GaAlSb2 (R3m) by PET-MAD-S 1.6 (machine-learned potential) → volume 29.2 Å³ per atom
Bi1 Br1 Mn2 (R3m, No. 160) by rev-vdW-DF2 → volume 22.5 Å³ per atom
SrCaF4 (R-3m), +1.5% biaxial strain in the (0001) plane by PBE → volume 15.6 Å³ per atom
Ge2 N2 O1 (Cmc21, No. 36), -2.4% biaxial strain in the (100) plane by SevenNet-l3i5 (machine-learned potential) → volume 13.7 Å³ per atom; vs lab value: unstrained Ge2 N2 O1 (Cmc21): volume 13.68 Å³/atom (diffraction)
Ge11 Si3 (Cm, No. 8) by PBEsol → volume 22.1 Å³ per atom
Cl1 Cu2 H3 O3 (R-3m, No. 166), +2.4% biaxial strain in the (10-10) plane by r2SCAN → volume 10.6 Å³ per atom; vs lab value: unstrained Cl1 Cu2 H3 O3 (R-3m): volume 10.50 Å³/atom (diffraction)
GaBAsSb (R3m) by PBE → volume 21.1 Å³ per atom
hawleyite (cadmium monosulfide) by LDA → volume 23.7 Å³ per atom; vs lab value: volume 24.81 Å³/atom (diffraction)
calcite-type zinc(II) carbonate by r2SCAN → volume 9.3 Å³ per atom; vs lab value: volume 9.39 Å³/atom (diffraction)
Hf1 N2 Nb1 (C2/m, No. 12) by PBEsol → volume 10.9 Å³ per atom
Ti3Al (P63/mmc) by r2SCAN → volume 16.6 Å³ per atom; vs lab value: volume 16.72 Å³/atom (300 K, diffraction)
FeB-type titanium monosilicide by LDA → volume 14.2 Å³ per atom
wurtzite BeTe (P63mc), +1.5% uniaxial strain along [11-20] by PBE+SOC → volume 22.6 Å³ per atom
dibarium silicide (Fm-3m, No. 225), -1.5% biaxial strain in the (001) plane by CHGNet 0.3.0+D3(BJ) (machine-learned potential) → volume 39.6 Å³ per atom
Mo1 O6 Te1 (P4/mbm, No. 127) by r2SCAN → volume 12.8 Å³ per atom
Ge2 O6 Sc1 Ta1 (Fm-3m, No. 225), at 3 GPa by PBE → volume 12.9 Å³ per atom
W3Ni2Al4 (C222), at 5 GPa by PBEsol → volume 13.7 Å³ per atom
K3 O3 Sb1 (I-43m, No. 217) by PBEsol → volume 21.2 Å³ per atom; vs lab value: K3 O3 Sb1 (P213): volume 20.81 Å³/atom (293 K, diffraction)
B2 Ba2 Hg1 O6 (R-3m, No. 166), at 2.5 GPa by MACE-MPA-0 (machine-learned potential) → volume 14.3 Å³ per atom
Ni2 Pd1 (C2/c, No. 15), -1.6% biaxial strain in the (010) plane by PBEsol → volume 11.7 Å³ per atom
As2 Ca1 Ga2 (R-3m, No. 166), -2% uniaxial strain along [11-20] by PET-OMAD-S (machine-learned potential) → volume 22.4 Å³ per atom
Ge1 Pd1 Pt1 Si1 Zr2 (Pmm2, No. 25) by PET-OMat-S (machine-learned potential) → volume 19.4 Å³ per atom
In1 Ni2 O6 Sb1 (R3, No. 146) by PBEsol → volume 10.9 Å³ per atom
K2EuNb2O7 (I4/mmm) by PBE+U → volume 15.0 Å³ per atom